DFT results

orthorhombic AsPO4 (space group No. 63) was studied in DFT-PBEsol, where its volume per atom equals 13.0 Å3/atom. Experimentally, AsPO4 (Pnma) has a volume of 12.71 Å³/atom (diffraction). Within DFT (LDA), cubic SrAg2In (space group No. 216) (remark: without LO-TO splitting) is found to have a highest-frequency Γ mode without LO–TO splitting of 171 cm^-1. tetragonal vanadium(V) fluoride (VF5) (space group No. 85) (at 6 GPa) was studied in rVV10, where its volume per atom equals 11.1 Å3/atom. As measured, VF5 (Pnma) at ambient pressure has a volume of 14.16 Å³/atom (diffraction). Within AM05, chalcopyrite MgSiP2 (space group I-42d) (+0.75% shear strain between [100] and [001]) is found to have a calculated Eg^dir of 1.221 eV. When unstrained MgSiP2 (chalcopyrite, I-42d) is measured, the band gap is 2.03 eV (298 K, pseudodirect, E perpendicular to c, photoconductivity). rhombohedral ordered ZnSe0.5Te0.5 (space group No. 166) (on the lattice of Sn2SeTe) was studied in DFT-PBEsol (remark: doubtful: a control may not isolate what it is meant to, or may not be quite as described), where its lowest ω_opt(Γ) (< 0 if imaginary) equals -67.24 cm^-1. cubic BaSrCoNiO6 (space group No. 216) was studied in DFT-PBEsol, where its density equals 6.502 g/cm^3, its nearest-neighbor distance averaged over all atoms equals 2.062 Å, its a-axis length equals 7.652 Å and its mean Co-site bond distance (CN = 6) equals 1.897 Å. Within DD-PBE0, K2CO3 (space group P63/mcm) is found to have a calculated bandgap of 8.43 eV. Within MACE-MPA-0 (machine-learned potential), hexagonal LaGaGe (space group No. 191) is found to have a volume per atom of 24.1 Å3/atom. tetragonal NbAu4 (space group No. 87) was studied in DFT-PBEsol, where its volume per atom equals 17.0 Å3/atom. Within DFT-PBEsol, orthorhombic NbTaV (space group No. 74) (+4.5% shear strain between [100] and [001]) is found to have a calculated bandgap of 0.00 eV. hexagonal Sc2Ni2Te (space group No. 187) was studied in PET-OMat-S (machine-learned potential), where its lowest ω_opt(Γ) (< 0 if imaginary) equals 90.15 cm^-1. tetragonal ordered Rb0.5Na0.5MgP (space group No. 99) (on the lattice of KNaMg2P2) was studied in DFT-PBEsol, where its nearest-neighbor distance averaged over all atoms equals 2.798 Å and its mean Rb-site bond distance (CN = 13) equals 3.468 Å. Within DFT-r2SCAN, monoclinic Cu2CoCrO4 (space group No. 12) (-1.2% biaxial strain in the (001) plane) (remark: doubtful: the result may have an error that comes from the set-up or the analysis) is found to have a largest normal-mode wavenumber at the simulation cell's Brillouin-zone center of 833.1 cm^-1. Within DFT-PBEsol, hexagonal LaIr3B2 (space group No. 191) (remark: without LO-TO splitting) is found to have a highest-frequency Γ mode without LO–TO splitting of 619 cm^-1. orthorhombic ordered K1.5Rb0.5PdH2 (space group No. 38) was studied in DFT-PBEsol, where its B0 equals 18 GPa. Within DD-r2SCANH, tetragonal Al2Se2Te (space group No. 109) (at 4 GPa) is found to have a calculated Eg^dir of 3.560 eV. Within DFT (LDA), ZnCd2Se3 (space group P3m1) is found to have a volume per atom of 25.5 Å3/atom. monoclinic CsKCdO2 (space group No. 12) was studied in DFT-HSE06, where its volume per atom equals 22.2 Å3/atom. Within DFT-HSE06, rhombohedral GeTl2Se2O8 (space group No. 166) is found to have a calculated Eg^dir of 4.571 eV. monoclinic YSc2In3Te6 (space group No. 12) was studied in DFT-PBEsol, where its Hill shear modulus equals 23.54 GPa, its E_VRH equals 57.97 GPa, its ν_VRH equals 0.231, its vL (polycrystal) equals 3.365 km/s, its vt (polycrystal) equals 1.989 km/s and its Debye temperature from elastic constants equals 211.2 K. hexagonal germanium(IV) oxide was studied in DFT-HSE06, where its a-axis length equals 5.065 Å, its c-axis length equals 5.700 Å, its density equals 4.117 g/cm^3, its nearest-neighbor distance averaged over all atoms equals 1.739 Å and its avg. distance from O to its 2 NNs equals 1.741 Å. Experiment gives it a = 4.985, c = 5.648 Å (trigonal) and a density of 4.228 g/cm³ (α-quartz type, 298 K). Within DFT-HSE06, triclinic KGaGeSeS3 (space group No. 1) is found to have a calculated Eg^dir of 3.513 eV. cubic LaPdAs (space group No. 216) was studied in PET-OMat-S (machine-learned potential), where its B0 equals 86 GPa. Ba2Mn2FeCoP4 (space group C222) (at 9 GPa) was studied in DFT-r2SCAN, where its electronic DOS in a window of about ±0.2 eV centered on the Fermi energy equals 0.619 states/eV per atom.